At the HSE level, CaTm2Se4 (calcium thulium selenide) (space group Pnma, orthorhombic) (remark: 4f levels left out) shows a calculated lowest direct bandgap of 1.98 eV and a calculated band gap with SOC of 1.90 eV.
At the HSE level, GeMg2P4Sn (space group I-4, tetragonal) shows a calculated lowest direct bandgap of 2.27 eV, a density of 3.22 g/cm³ and an energy above the convex hull of competing phases of 6 meV atom⁻¹.
According to HSE, Ca2V3O8 (calcium vanadium oxide) (space group C2/m, monoclinic) has a calculated lowest direct bandgap of 2.68 eV.
According to HSE, MgB2C2 (space group Cmce) has a calculated lowest direct bandgap of 2.00 eV.
According to HSE, SnIrSe (space group P21/c) has a calculated lowest direct bandgap of 1.41 eV and a calculated band gap with SOC of 0.92 eV.
According to HSE, perovskite LaLuO3 has a calculated lowest direct bandgap of 6.36 eV, a density of 8.19 g/cm³ and an energy above the convex hull of competing phases of 9 meV atom⁻¹. As measured, it has an optical gap of 5.6 eV (perovskite).
At the HSE level, AgCuInGaTe4 (space group I-4) shows a calculated lowest direct bandgap of 1.05 eV and a calculated band gap with SOC of 0.81 eV.
At the HSE level, ilmenite CdO3Ti (space group R-3, rhombohedral) shows a calculated lowest direct bandgap of 4.76 eV and a calculated band gap with SOC of 4.66 eV. Experiment gives CdO3Ti (R-3) a band gap of 4.0 eV (film, 151.04 nm, UV-Vis transmission) and a band gap of 3.98 eV (film, 125.07 nm, UV-Vis transmission).